DFT results

Compound  Symmetry  System  Functional  Remark  Result  experiment
Hf5Zr2C7  I4/mmm  -  PET-OMAD-S (machine-learned potential)  -  G$_{Hill}$ 151.9 GPa; VRH Young's modulus 371.4 GPa; c$_{11}$ 420.5 GPa; c$_{12}$ 166.6 GPa; c$_{13}$ 82.57 GPa; c$_{33}$ 504.7 GPa  -
ordered Hf$_{0.5}$Zr$_{0.5}$O$_{2}$  No. 65  -  r2SCAN+D3(BJ)-ATM  -  G$_{Hill}$ 103.5 GPa; VRH Young's modulus 269.0 GPa; energy per atom referenced to the Pmmn structure 24.91 meV atom⁻¹; Poisson's ratio from the Hill-averaged bulk and shear moduli 0.299; longitudinal acoustic velocity (polycrystalline average) 7.032 km/s  -
C4 Ge2 Si5 Sn1  No. 156  -  PET-OMat-S (machine-learned potential)  -  G$_{Hill}$ 56.83 GPa; VRH Young's modulus 147.4 GPa; c$_{11}$ 187.3 GPa; c$_{12}$ 66.76 GPa; c$_{13}$ 82.95 GPa; c$_{33}$ 271.1 GPa  -
InNb2AsS4  P-3m1  -  PET-OMat-S (machine-learned potential)  -  G$_{Hill}$ 24.24 GPa; VRH Young's modulus 65.22 GPa; c$_{11}$ 131.1 GPa; c$_{12}$ 56.97 GPa; c$_{13}$ 28.61 GPa; c$_{33}$ 142.0 GPa  -
cubic barium metastannate  No. 221  fixed PbSnO$_{3}$ cell  LDA  -  G$_{Hill}$ 118.2 GPa; VRH Young's modulus 298.3 GPa; c$_{11}$ 385.0 GPa; c$_{12}$ 121.0 GPa; c$_{44}$ 109.8 GPa  unstrained BaSnO3 (Pm-3m): Young's modulus 244 GPa (powder, ultrasonic pulse-echo); unstrained BaSnO3 (cubic, Pm-3m): shear modulus 99.9 GPa (ceramic, 298 K, about 95% dense)
barium aluminum titanium oxide (BaAl$_{2}$TiO$_{6}$)  No. 123  -  MACE-MPA-0 (machine-learned potential)  -  G$_{Hill}$ 81.08 GPa; VRH Young's modulus 210.1 GPa; c$_{11}$ 279.5 GPa; c$_{12}$ 154.0 GPa; c$_{13}$ 96.05 GPa; c$_{33}$ 292.3 GPa  -
LuDyFe$_{4}$ intermetallic  No. 216  -  MACE-MPA-0 (machine-learned potential)  -  G$_{Hill}$ 40.83 GPa; VRH Young's modulus 108.2 GPa; c$_{11}$ 157.2 GPa; c$_{12}$ 75.79 GPa; c$_{44}$ 40.92 GPa; Poisson's ratio from the Hill-averaged bulk and shear moduli 0.325  -
O6 Sb2 W1  No. 41  -  PET-OMAD-S (machine-learned potential)  -  G$_{Hill}$ 37.25 GPa; VRH Young's modulus 95.81 GPa; Poisson's ratio from the Hill-averaged bulk and shear moduli 0.286; longitudinal acoustic velocity (polycrystalline average) 4.169 km/s; S-wave velocity of the polycrystalline material 2.282 km/s; θ$_{D}$ from elastic constants 318.2 K  -
Li1 O6 Sb1 Sr3  No. 167  -  r2SCAN+D3(BJ)  -  G$_{Hill}$ 55.18 GPa; VRH Young's modulus 140.3 GPa; c$_{11}$ 191.5 GPa; c$_{12}$ 78.79 GPa; c$_{13}$ 47.55 GPa  -
ordered Ge$_{0.2}$Si$_{0.8}$C  No. 44  -  PET-MAD-S 1.6 (machine-learned potential)  -  G$_{Hill}$ 170.8 GPa; VRH Young's modulus 399.1 GPa; Poisson's ratio from the Hill-averaged bulk and shear moduli 0.169; Vickers hardness H$_{V}$ from an empirical formula 25.78 GPa; longitudinal acoustic velocity (polycrystalline average) 10.59 km/s; S-wave velocity of the polycrystalline material 6.688 km/s  -
InAuSb2  P3m1  -  PET-OMat-S (machine-learned potential)  -  G$_{Hill}$ 6.68 GPa; VRH Young's modulus 19.05 GPa; c$_{11}$ 50.18 GPa; c$_{12}$ 39.73 GPa; c$_{13}$ 35.12 GPa; c$_{33}$ 69.88 GPa  -
B2 N1 P1  No. 187  -  GFN1-xTB (tight binding)  doubtful: it relaxed to a cell whose proportions differ from the given one's by over 8%  G$_{Hill}$ 15.76 GPa; VRH Young's modulus 45.08 GPa; c$_{11}$ 398.9 GPa; c$_{12}$ 395.8 GPa; c$_{13}$ 11.91 GPa; c$_{33}$ 29.66 GPa  -
strontium magnesium oxide (SrMgO$_{2}$)  No. 62  -  rigid-ion Morse (force field)  -  G$_{Hill}$ 36.91 GPa; VRH Young's modulus 94.61 GPa; maximum zone-centre vibrational frequency of the computational cell 695.4 cm-1; Poisson's ratio from the Hill-averaged bulk and shear moduli 0.282; longitudinal acoustic velocity (polycrystalline average) 5.346 km/s; S-wave velocity of the polycrystalline material 2.947 km/s  -
zirconium palladium platinum silicide (Zr$_{4}$PdPt$_{3}$Si$_{4}$)  No. 6  -  SevenNet-l3i5 (machine-learned potential)  -  G$_{Hill}$ 59.09 GPa; VRH Young's modulus 159.3 GPa; Poisson's ratio from the Hill-averaged bulk and shear moduli 0.348; longitudinal acoustic velocity (polycrystalline average) 5.104 km/s; S-wave velocity of the polycrystalline material 2.465 km/s; θ$_{D}$ from elastic constants 323.2 K  -
NaCl-type lutetium(III) nitride  -  -  PET-OMat-S (machine-learned potential)  -  G$_{Hill}$ 135.5 GPa; VRH Young's modulus 314.8 GPa; c$_{11}$ 340.1 GPa; c$_{12}$ 62.75 GPa; c$_{44}$ 133.4 GPa; Poisson's ratio from the Hill-averaged bulk and shear moduli 0.162  -
GaAs (gallium monoarsenide)  No. 186  fixed InAs cell  RPBE  doubtful  G$_{Hill}$ 25.37 GPa; VRH Young's modulus 50.34 GPa; c$_{11}$ 51.95 GPa; c$_{12}$ 0.88 GPa; c$_{13}$ -3.25 GPa; c$_{33}$ 56.03 GPa  unstrained GaAs (F-43m): shear modulus 46.6 GPa, Young's modulus 117 GPa
iridium vanadium oxide (Ir$_{3}$VO$_{6}$)  No. 146  -  CHGNet 0.3.0 (machine-learned potential)  -  G$_{Hill}$ 39.07 GPa; VRH Young's modulus 109.4 GPa; c$_{11}$ 284.8 GPa; c$_{12}$ 224.2 GPa; c$_{13}$ 164.5 GPa; c$_{33}$ 162.6 GPa  -
Ni4SiGe3  Cm  -  MACE-MPA-0 (machine-learned potential)  -  G$_{Hill}$ 60.70 GPa; VRH Young's modulus 158.4 GPa  -
InAl2AsSb2  P3m1  on the lattice of GaAl2AsSb2  GGA-PBE  doubtful  G$_{Hill}$ 23.01 GPa; VRH Young's modulus 61.64 GPa; c$_{11}$ 96.20 GPa; c$_{12}$ 53.72 GPa; c$_{13}$ 41.52 GPa; c$_{33}$ 111.1 GPa  -
ScCu2GaO4  P-3m1  -  MACE-MPA-0 (machine-learned potential)  -  G$_{Hill}$ 45.51 GPa; VRH Young's modulus 122.3 GPa; c$_{11}$ 184.9 GPa; c$_{12}$ 76.52 GPa; c$_{13}$ 89.39 GPa; c$_{33}$ 347.1 GPa  -
delafossite silver indium oxide  No. 166  -  PET-OMat-S (machine-learned potential)  -  G$_{Hill}$ 28.43 GPa; VRH Young's modulus 78.29 GPa; c$_{11}$ 153.6 GPa; c$_{12}$ 62.03 GPa; c$_{13}$ 71.71 GPa; c$_{33}$ 268.0 GPa  -
Al1 As2 B1  No. 115  -  PET-MAD-S 1.6 (machine-learned potential)  -  G$_{Hill}$ 64.44 GPa; VRH Young's modulus 155.0 GPa; c$_{11}$ 173.5 GPa; c$_{12}$ 24.11 GPa; c$_{13}$ 52.58 GPa; c$_{33}$ 180.1 GPa  -
Sn3As4  P-43m  -  GGA-PBE  -  G$_{Hill}$ 20.41 GPa; VRH Young's modulus 51.35 GPa; c$_{11}$ 54.60 GPa; c$_{12}$ 25.76 GPa; c$_{44}$ 25.76 GPa  -
Cs$_{2}$SnBr$_{6}$ (cesium hexabromostannate(IV))  No. 225  fixed Cs$_{2}$SnI$_{6}$ cell  GGA-PBE  -  G$_{Hill}$ 1.36 GPa; VRH Young's modulus 3.52 GPa; c$_{11}$ 5.77 GPa; c$_{12}$ 1.34 GPa; c$_{44}$ 0.98 GPa  -
cubic strontium titanium oxide  -  -  SevenNet-0 (machine-learned potential)  -  G$_{Hill}$ 98.94 GPa; VRH Young's modulus 247.8 GPa; c$_{11}$ 302.2 GPa; c$_{12}$ 99.18 GPa; c$_{44}$ 97.28 GPa; Poisson's ratio from the Hill-averaged bulk and shear moduli 0.252  shear modulus 117 GPa (cubic perovskite), Young's modulus 285 GPa, C11 315.6 GPa (single crystal, 300 K), C12 102 GPa (cubic, single crystal, 298 K), C44 123.5 GPa (cubic perovskite, single crystal, 295 K), Poisson's ratio 0.236
Hf4WC5  R-3m  -  MACE-MPA-0 (machine-learned potential)  -  G$_{Hill}$ 203.1 GPa; VRH Young's modulus 500.6 GPa; c$_{11}$ 563.9 GPa; c$_{12}$ 169.7 GPa; c$_{13}$ 193.2 GPa; c$_{33}$ 569.0 GPa  -
Mg$_{3}$P$_{2}$ (trimagnesium diphosphide)  No. 164  -  SevenNet-0 (machine-learned potential)  -  G$_{Hill}$ 28.65 GPa; VRH Young's modulus 75.29 GPa; c$_{11}$ 115.8 GPa; c$_{12}$ 56.22 GPa; c$_{13}$ 41.47 GPa; c$_{33}$ 101.2 GPa  -
ordered Zr$_{0.2}$Hf$_{0.8}$N  No. 166  -  MACE-MPA-0 (machine-learned potential)  -  G$_{Hill}$ 128.5 GPa; VRH Young's modulus 332.9 GPa; c$_{11}$ 438.7 GPa; c$_{12}$ 181.2 GPa; c$_{13}$ 199.7 GPa; c$_{33}$ 404.8 GPa  -
ordered Si$_{0.875}$Ge$_{0.125}$  No. 215  -  GGA-PBEsol  -  G$_{Hill}$ 60.26 GPa; VRH Young's modulus 148.0 GPa; c$_{11}$ 151.4 GPa; c$_{12}$ 60.19 GPa; c$_{44}$ 72.64 GPa  -
HgGa$_{2}$S$_{4}$ (mercury gallium sulfide)  No. 111  -  GGA-PBE  -  G$_{Hill}$ 22.03 GPa; VRH Young's modulus 56.38 GPa; c$_{11}$ 64.95 GPa; c$_{12}$ 44.52 GPa; c$_{13}$ 28.07 GPa  -
Ti$_{2}$VWMn$_{4}$ intermetallic  No. 166  -  PET-OMat-S (machine-learned potential)  -  G$_{Hill}$ 94.38 GPa; VRH Young's modulus 246.0 GPa; c$_{11}$ 326.6 GPa; c$_{12}$ 138.2 GPa; c$_{13}$ 159.3 GPa; c$_{33}$ 307.3 GPa  -
TiO$_{2}$ (titanium(IV) oxide)  No. 136  fixed SnO$_{2}$ cell  GGA-PBE  -  G$_{Hill}$ 53.17 GPa; VRH Young's modulus 123.5 GPa; c$_{11}$ 103.8 GPa; c$_{12}$ -2.60 GPa; c$_{13}$ 77.35 GPa  unstrained TiO2 (P42/mnm): shear modulus 111.5 GPa (polycrystal, 298 K, density 4250 kg/m3, read from graph); unstrained TiO2 (rutile, P42/mnm): Young's modulus 283 GPa (ceramic), C11 270 GPa (single crystal), C12 176 GPa (single crystal, 293 K), C13 150 GPa